monoclinic Cu₃OS₃Sr in Pm by r2SCAN+D3(BJ)-ATM => D(E) averaged from about 0.4 eV below to about 0.4 eV above E_F 0.311 states/eV per atom
rhombohedral Al₃GaSb₄ in R3m by HSE06 => mean atomic volume 29 Å^3/atom
V2Al3Zn3 in C222 by AM05 (remark: doubtful: it includes the strain energy of another functional's geometry) => formation energy -0.1 eV per atom
orthorhombic H₂INaS in Pmma by mBEEF => calculated min. direct gap 4.498 eV
monoclinic Hf₂S₂Se₃TeV in Cm by rVV10 => formation energy -1.0 eV per atom
cubic Hf₃InN₄ in Pm3̄m by r²SCAN => D(E) averaged from about 0.4 eV below to about 0.4 eV above E_F 0.259 states/eV per atom, maximum zone-centre vibrational frequency of the computational cell 472.5 cm-1, mixing energy relative to HfN and InN in the Fm3̄m structure 132.4 meV/atom
WC-type molybdenum mononitride in P6̄m2 by HSE12s => mean atomic volume 10 Å^3/atom; vs experiment: MoN (P63mc): volume 10.01 Å³/atom (diffraction)
trigonal S₂Se₅Sn₄Te in P3m1 by HSE06 => D(E) averaged from about 0.4 eV below to about 0.4 eV above E_F 0.119 states/eV per atom
tetragonal SbTaTi in I4/mmm by HSE03 => D(E) averaged from about 0.2 eV below to about 0.2 eV above E_F 0.462 states/eV per atom, isotropic shear modulus μ (Hill approximation) 42.89 GPa, Hill Young's modulus E_H 116.8 GPa, elastic tensor component C11 160.1 GPa, elastic tensor component C12 140.8 GPa, elastic tensor component C13 97.15 GPa
cubic RhV in Pm3̄m by r²SCAN (remark: without LO-TO splitting) => highest Γ-point phonon frequency 183 cm-1
tetragonal Ag₂BGaO₄ in I4̄ by PBEsol => mean atomic volume 11 Å^3/atom
zinc-blende gallium(III) antimonide in F4̄3m, biaxially strained by +2% in the (001) plane by r²SCAN => mean atomic volume 29 Å^3/atom
hexagonal AlTi₂ in P6₃/mmc by PBEsol => D(E) averaged from about 0.2 eV below to about 0.2 eV above E_F 1.127 states/eV per atom, ħω_p (directional average) 3.291 eV, ω_p (basal plane) 3.006 eV, intraband plasma frequency ω_p (E ∥ c) 3.797 eV, bulk resistivity × MFP, directional mean 11.93 10⁻¹⁶ Ω m², in-plane ρλ product 13.57 10⁻¹⁶ Ω m²
tetragonal Ba₂OP₂Sr₂ in I4/mmm by MACE-MPA-0 (machine-learned potential) => lowest Γ-point phonon frequency excluding acoustic modes (imaginary reported as negative) 55.20 cm-1
orthorhombic zinc silicon diphosphide in Pna2₁ by PBEsol => ε(0) 12; vs experiment: ZnSiP2 (I-42d): static permittivity 11.2
MgYScAu2 in I-4m2 by SevenNet-0 (machine-learned potential) => lowest Γ-point phonon frequency excluding acoustic modes (imaginary reported as negative) 20.87 cm-1